Simulation summary

DFT (PBEsol) predicts that sinoite (disilicon dinitride oxide) (+3% [010] uniaxial strain, lateral dimensions fixed) has a mean NN distance of 1.675 angstrom, a shortest Si–X distance (X in the first shell) of 1.637 angstrom and a largest Si–ligand distance in the first coordination shell of 1.751 angstrom.
PBE0@PBE gives GaAl2N3 (I4/mmm) (-1.5% biaxial strain in the (100) plane) a theoretical VBM–CBM gap of 4.89 eV. Measurements on GaAl2N3 (alloy, P63mc) find a band gap of 4.87 eV (film, optical transmittance and reflectance).
optB88-vdW gives Ag$_{4}$Br$_{3}$Cl (Pm$\bar{3}$m, no. 221) an alloy formation enthalpy from the Fm$\bar{3}$m parent compounds AgCl and AgBr of 5.383 meV/atom.
EAM (force field) gives Cu (Fm-3m) (-1.6% biaxial strain in the (001) plane) an E(ε) − E(0) of 2.405 meV/atom and a mean biaxial stress (tension positive) of -2.131 GPa.